formula & symmetry & system & functional & remark & result & lab value \\
\hline
Pt$_5$Ga & C2/m & - & HSE06 & - & D(E) averaged from about 0.2 eV below to about 0.2 eV above E$_F$ 0.624 states/eV per atom & - \\
SrPtPdZn & R3m & - & r²SCAN & - & average volume per atom 21.8 Å3/atom & - \\
Y4SbS3 & I4/mmm & - & HSE12s & - & calculated VBM–CBM gap 0.00 eV & - \\
TiTaMnIr & F$\bar{4}$3m & - & MACE-MPA-0 (machine-learned potential) & - & lowest optical phonon frequency at Γ (imaginary shown as negative) 152.4 cm-1 & - \\
CaO (calcia) & - & - & LDA & - & average volume per atom 13.0 Å3/atom & volume = 13.95 Å³/atom (298 K, diffraction) \\
Ti$_3$VC$_2$Ga$_2$ & P3m1 & - & PBEsol & without LO-TO splitting & top zone-centre optical mode 678 cm-1 & - \\
TaRe2MoP4 & P3m1 & - & PBEsol & - & average volume per atom 14.3 Å3/atom & - \\
TiSe$_2$ (titanium(IV) selenide) & P2$_1$/c & - & PBEsol & - & lowest optical phonon frequency at Γ (imaginary shown as negative) 49.97 cm-1 & - \\
Sr$_2$SSe & P4/mmm & -2.25% biaxial strain in the (110) plane, other dimensions held & TASK & - & calculated VBM–CBM gap 3.75 eV & - \\
Ag$_2$SnSTe$_2$ & P3m1 & - & PBEsol & - & D$_{calc}$ 7.388 g/cm³; mean nearest-neighbor separation 2.803 angstrom; lattice constant a 4.031 angstrom; lattice parameter c 9.931 angstrom; mean bond length between the Ag site and its 6 nearest neighbours 2.833 angstrom & - \\
RuPdNi2 & P4/mmm & on the lattice of MnPdNi2 & PET-OMat-S (machine-learned potential) & without LO-TO splitting & top zone-centre optical mode 244 cm-1 & - \\
La$_2$In$_3$GaAl$_4$ & Amm2 & - & PBEsol & - & D$_{calc}$ 5.847 g/cm³; mean nearest-neighbor separation 2.778 angstrom; lattice constant a 6.276 angstrom; unit-cell edge length b 6.292 angstrom; lattice parameter c 11.51 angstrom; average distance d$_{avg}$ from Ga to the 5 nearest atoms 2.594 angstrom & - \\
Na2LiTlI4 & Cmmm & -1% biaxial strain in the (010) plane & r²SCAN & - & lowest optical phonon frequency at Γ (imaginary shown as negative) 34.10 cm-1; relative permittivity ε$_r$ (electronic contribution, averaged over directions) 3.932; n$_∞$ (orientational average) 1.983 & - \\
In$_4$Bi & P$\bar{3}$m1 & +1.6% uniaxial strain along [1-100] & PBEsol & - & average volume per atom 27.0 Å3/atom & - \\
SrCu$_2$SiS$_3$Se & P1 & +1.6% biaxial strain in the (001) plane, other dimensions held & PBEsol & - & static ε$_r$ 12.8 & - \\
Ti$_2$BC & Amm2 & - & N12 & - & formation energy -0.85 eV per atom & - \\
Ta$_3$NbCo$_4$Ge$_4$ & P$\bar{4}$3m & -0.5% uniaxial strain along [110] & rVV10 & - & calculated minimum direct band gap 1.425 eV & - \\
cubic boron monoarsenide & F$\bar{4}$3m & - & r2SCAN+D4 & - & relative permittivity ε$_r$ (electronic contribution, averaged over directions) 9.287; n$_∞$ (orientational average) 3.047; linear birefringence (e-ray index minus o-ray index) 0.000 & refractive index = 3.04 (zincblende, at 908 nm) \\
TiCu$_2$Ni$_2$ & I4/mmm & - & MACE-MPA-0 (machine-learned potential) & - & formation energy -0.04 eV per atom & - \\
ceria (CeO2) & Fm-3m & +3% shear strain between [001] and [110] & r2SCAN+D3(BJ) & - & lowest optical phonon frequency at Γ (imaginary shown as negative) 267.1 cm-1; relative permittivity ε$_r$ (electronic contribution, averaged over directions) 6.893; n$_∞$ (orientational average) 2.625 & unstrained CeO2 (cubic, Fm-3m): refractive index = 2.2 (at 5000 nm); unstrained CeO2 (fluorite, Fm-3m): electronic permittivity = 5.31 \\
Cs2Na2OAt2 & I4/mmm & - & HSE12s+SOC & - & calculated VBM–CBM gap 2.50 eV & - \\
AuIrO$_2$ & P6$_3$/mmc & - & RPA@r2SCAN & - & formation energy -0.36 eV per atom & - \\
rocksalt zinc(II) oxide & - & - & PBEsol & without LO-TO splitting & top zone-centre optical mode 236 cm-1 & ZnO (P63mc): highest zone-centre phonon = 552 cm⁻¹ (the silent B1 mode, at 10 K, by inelastic neutron scattering, on a single crystal) \\
CsKH2 & R3m & - & PBEsol+D4 & - & Θ$_D$ (elastic) 194.3 K & - \\
PbC$_2$Si$_5$ & Cm & - & PBEsol & - & D(E) averaged from about 0.2 eV below to about 0.2 eV above E$_F$ 0.270 states/eV per atom & - \\
W$_4$TiN$_5$ & P$\bar{6}$m2 & - & HSE06 & - & D(E) averaged from about 0.2 eV below to about 0.2 eV above E$_F$ 0.317 states/eV per atom & - \\
Li$_2$O (lithia) & P4$_2$/mnm & -3.6% biaxial strain in the (110) plane, other dimensions held & PBEsol & - & static ε$_r$ 7.3 & unstrained Li2O (Fm-3m): static permittivity = 6 (at 7-15 GHz, before irradiation, microwave cavity perturbation) \\
CaF2-type nickel disilicide & - & - & r²SCAN & - & average volume per atom 13.0 Å3/atom & volume = 13.17 Å³/atom (diffraction) \\
Y2In & P63/mmc & - & PBEsol & without LO-TO splitting & top zone-centre optical mode 168 cm-1 & - \\
LaMnSi & P4/nmm & - & WC & doubtful: it includes the strain energy of another functional's geometry & formation energy -0.51 eV per atom & - \\
Cs$_2$V$_2$Br$_5$Cl & Amm2 & - & PBEsol+SOC & not the ground state & highest spin moment of any atom 2.612 Bohr magnetons; maximum absolute local orbital moment 0.009 Bohr magnetons & - \\
In$_7$N$_3$As$_3$Sb & Imm2 & -0.8% uniaxial strain along [001] & r²SCAN & - & longest N–neighbour distance in the first coordination sphere 2.282 angstrom; mean transverse normal strain 0.292 % & - \\